At the r2SCAN meta-GGA level, orthorhombic GeO4Ti (space group P21212) (remark: without LO-TO splitting) shows a highest Γ-point phonon frequency of 800 1/cm.
According to DFT (PBEsol), tetragonal ZnRh2NiC (zinc rhodium nickel carbide) (space group P4/mmm) (remark: without LO-TO splitting) has a highest Γ-point phonon frequency of 618 1/cm.
At the EAM (force field) level, rhombohedral Mg-Pb compound Mg2Pb3 (space group R-3m) (strained +1.2% in shear between [0001] and [11-20]) (remark: doubtful: it relaxed to a cell whose proportions differ from the given one's by over 8%; without LO-TO splitting) shows a highest Γ-point phonon frequency of 188 1/cm.
At the r2SCAN meta-GGA level, Ga5In3N8 (space group P3m1) (remark: without LO-TO splitting) shows a highest Γ-point phonon frequency of 725 1/cm.
At the r2SCAN meta-GGA level, rock-salt InAs (space group Fm-3m) (+2% biaxial strain in the (001) plane) (remark: without LO-TO splitting) shows a highest Γ-point phonon frequency of 132 1/cm. Measurements on unstrained InAs (zinc blende, F-43m) find a highest zone-centre phonon of 217.3 cm⁻¹ (300 K, Raman).
At the PET-OMat-S (machine-learned potential) level, tetragonal ZnCoB (zinc cobalt boride) (space group P4/nmm) (remark: without LO-TO splitting) shows a highest Γ-point phonon frequency of 544 1/cm.
According to DFT (PBEsol), CdZn4Te5 (space group Imm2) (remark: without LO-TO splitting) has a highest Γ-point phonon frequency of 187 1/cm.
At the HSE06 hybrid DFT level, GaSbO4 (space group P2/c) (remark: without LO-TO splitting) shows a highest Γ-point phonon frequency of 797 1/cm.
According to rVV10, trigonal HfMoS3Te (space group P3m1) (at a pressure of 0.5 GPa) (remark: without LO-TO splitting) has a highest Γ-point phonon frequency of 408 1/cm.
According to MACE-MPA-0 (machine-learned potential), hexagonal YNiAs (yttrium nickel arsenide) (space group P63mc) (constrained to the YPdAs lattice) (remark: doubtful; without LO-TO splitting) has a highest Γ-point phonon frequency of 169 1/cm.
At the DFT (PBEsol) level, hexagonal magnesium cyanamide (space group P63/mmc) (remark: without LO-TO splitting) shows a highest Γ-point phonon frequency of 2279 1/cm.
At the DFT-LDA level, trigonal CdZn2Se3 (cadmium zinc selenide) (space group P3m1) (remark: without LO-TO splitting) shows a highest Γ-point phonon frequency of 237 1/cm.